compound, symmetry, system, theory, remark, volume per atom [Å³/atom], expt.
face-centered cubic Al, -, -, MEAM (force field), -, 16.5, volume = 16.41 Å³/atom (diffraction)
rock-salt ScN, Fm-3m, -2.4% biaxial strain in the (001) plane, AM05, -, 10.8, unstrained ScN (Fm-3m): volume = 10.94 Å³/atom (diffraction)
AlPb, P4/mmm, -, EAM (force field), -, 24.6, -
rock-salt CsCl, Fm-3m, -, DFT-LDA, -, 38.0, volume = 43.24 Å³/atom (diffraction)
L12 Ni3Ge, -, under uniaxial strain of +2.4% in the [111] direction, r2SCAN meta-GGA, -, 11.2, -
rock-salt SrSe, Fm-3m, P = 2 GPa, PET-OMat-S (machine-learned potential), -, 29.9, SrSe (Fm-3m) at ambient pressure: volume = 30.23 Å³/atom (diffraction)
TiRh2In, Fm-3m, -, PET-OMAD-S (machine-learned potential), -, 15.2, -
ScAuGe, P6_3mc, P = 2.5 GPa, WC, -, 17.9, ScAuGe (P63mc) at ambient pressure: volume = 18.34 Å³/atom (diffraction)
SiO2, Cc, at 9 GPa, GGA-PBEsol, doubtful: the cell isn't fully relaxed, 11.8, SiO2 (Cc) at ambient pressure: volume = 14.74 Å³/atom (diffraction)
Y2C, R-3m, "(0001) biaxial strain, ε = +4.5%", DFT-LDA, -, 23.1, unstrained Y2C (R-3m): volume = 22.71 Å³/atom (diffraction)
purple plague (AuAl2), Fm-3m, -, DFT-LDA, -, 17.7, volume = 18.00 Å³/atom (diffraction)
luzonite Ga3AlAs4, P-43m, -, DFT-LDA, -, 22.3, -
ε-TiH2, I4/mmm, -, GGA-PBEsol, -, 7.0, volume = 7.25 Å³/atom (diffraction)
CuWMoAl, F-43m, -, SevenNet-l3i5 (machine-learned potential), -, 14.8, -
IrO2, P4_2/mnm, "(100) biaxial strain, ε = -2.25%", GGA-PBEsol, -, 10.4, unstrained IrO2 (P42/mnm): volume = 10.68 Å³/atom (diffraction)
NbN, P-62m, -, vdW-DF-cx, -, 11.3, NbN (Fm-3m): volume = 10.52 Å³/atom (diffraction)